[r2SCAN+U+rVV10] monoclinic Br8Fe2LiTl (C2/m): calculated direct gap Eg^dir = 2.08 eV, calculated SOC-corrected band gap = 1.96 eV
[r2SCAN+rVV10] rhombohedral ClRa2Sb (R-3m): splitting of the top two valence bands = 0.00 eV
[r2SCAN+rVV10 shifted to the HSE06 gap] triclinic C14H13CuN3OS (P-1): direct absorption onset at α = 1 μm⁻¹ = 3.50 eV, calculated energy difference ΔE (absorption onset minus band gap) = 0.57 eV, direct absorption onset at α = 10 μm⁻¹ = 3.76 eV, absorption coefficient at 589 nm from direct transitions = 0.00 per μm, ideal solar cell efficiency for a 0.5 μm thick absorber with direct absorption only = 1.8 %
[r²SCAN] rhombohedral Ba3Pd2Pt7 (R-3m): bulk modulus B = 128 GPa
[r²SCAN] hexagonal IrLa3Rh2Sn3 (P-62m): spectral position of the reflectivity minimum = 600 nm, minimum reflectance of the dip = 46 %
[r²SCAN] tetragonal AuIn4Pt3Sr2 (P-4m2): ρλ product along the least favorable axis = 28.8 ×10⁻¹⁶ Ω m²
[r²SCAN] Cu2OSe (Cmcm): Cu 3d partial density of states at the Fermi level per eV per Cu atom = 0.38, O 2p partial density of states at the Fermi level per eV per O atom = 0.28, Se 4p partial density of states at the Fermi level per eV per Se atom = 0.58
[r2SCAN+U] monoclinic NiO6Sr3Tl (C2/c): mean combined spin moment of each Ni atom and the polarization it induces = 1 Bohr magnetons
[r²SCAN] tetragonal OSc2Si2Sr2 (I4/mmm): DOS at EF = 0.042 per eV per atom
[r2SCAN shifted to the HSE06 gap] β-calcium tetrahydroborate (P42/m): direct absorption onset at α = 1 μm⁻¹ = 6.83 eV, calculated energy difference ΔE (absorption onset minus band gap) = 0.26 eV, direct absorption onset at α = 10 μm⁻¹ = 7.14 eV, absorption coefficient at 589 nm from direct transitions = 0.00 per μm, ideal solar cell efficiency for a 0.5 μm thick absorber with direct absorption only = 0.0 %
[r²SCAN] Mg2PdZn3 (R-3m): ρλ product along the least favorable axis = 15.4 ×10⁻¹⁶ Ω m²
[r2SCAN with spin–orbit coupling] monoclinic Br5Rb2Tl3 (C2/m): valence-band spin-splitting energy = 0.00 meV, linear-in-k valence-band spin-splitting parameter = 0.00 eV Å, spin splitting ΔCB = 0.00 meV, CB spin-splitting coefficient α = 0.00 eV Å
[r2SCAN+rVV10] C6H4Ag2N8 (Pna21): second-order elastic constant C11 = 74.5 GPa, second-order elastic constant C12 = 11.9 GPa, second-order elastic constant C13 = 36.5 GPa, second-order elastic constant C22 = 25.0 GPa, second-order elastic constant C23 = 20.9 GPa, second-order elastic constant C33 = 71.4 GPa
[r²SCAN] orthorhombic BSnZr3 (Cmcm): number of electrons in occupied 2p states per B atom = 2.6, barycentre of the filled part of the B 2p band referenced to the Fermi energy = -1.92 eV
[r²SCAN] monoclinic NbO12P4 (C2/c): ΘCW = -7.9 K
[r2SCAN+rVV10] triclinic C32H30CoN2O10 (P-1): number of electrons in occupied 2p states per C atom = 2.6, occupied C 2p band center relative to the valence band maximum = -5.85 eV, number of electrons in occupied 2p states per O atom = 4.7, occupied O 2p band center relative to the valence band maximum = -4.89 eV
[r²SCAN] AgBiMo2O8 (I-4m2): volume = 15.4 Å^3/atom
[r2SCAN+rVV10] C4H4N6O2 (P21/c): electric field gradient Vzz at O = -13.8 ×10²¹ V/m², EFG asymmetry parameter η at the O site = 0.46, absolute value of the nuclear quadrupole coupling constant of oxygen = 8.53 MHz, frequency of the uppermost O NQR line = 2.46 MHz
[r²SCAN] monoclinic B3LaMo (P21/m): ε″ (interband, 0.5 eV) = 77, ε″ (interband, 0.75 eV) = 63, ε″ (interband, 1 eV) = 43, ε″ (interband, 1.25 eV) = 37, ε″ (interband, 1.5 eV) = 26, ε″ (interband, 2 eV) = 18
[r²SCAN] cubic CoMn (Pm-3m): local magnetic moment on Mn = 3.02 Bohr magnetons, local magnetic moment on Co = 1.15 Bohr magnetons
[r2SCAN+U] trigonal BiFeO6Sb (P312): ε″ (interband, 3 eV) = 2.5, ε″ (interband, 5 eV) = 2.7
[r2SCAN shifted to the HSE06 gap] trigonal Cs3KN2O6 (P-3m1): direct absorption onset at α = 1 μm⁻¹ = 3.02 eV, calculated energy difference ΔE (absorption onset minus band gap) = 0.04 eV, direct absorption onset at α = 10 μm⁻¹ = 3.05 eV, absorption coefficient at 589 nm from direct transitions = 0.00 per μm, ideal solar cell efficiency for a 0.5 μm thick absorber with direct absorption only = 1.5 %
[r2SCAN+rVV10] triclinic C9H14GdN3O10 (P-1): volume = 9.2 Å^3/atom
[r2SCAN+U+rVV10] eriochalcite (CuCl2·2H2O): volume = 11.8 Å^3/atom; vs measured: volume 12.34 Å³/atom (diffraction)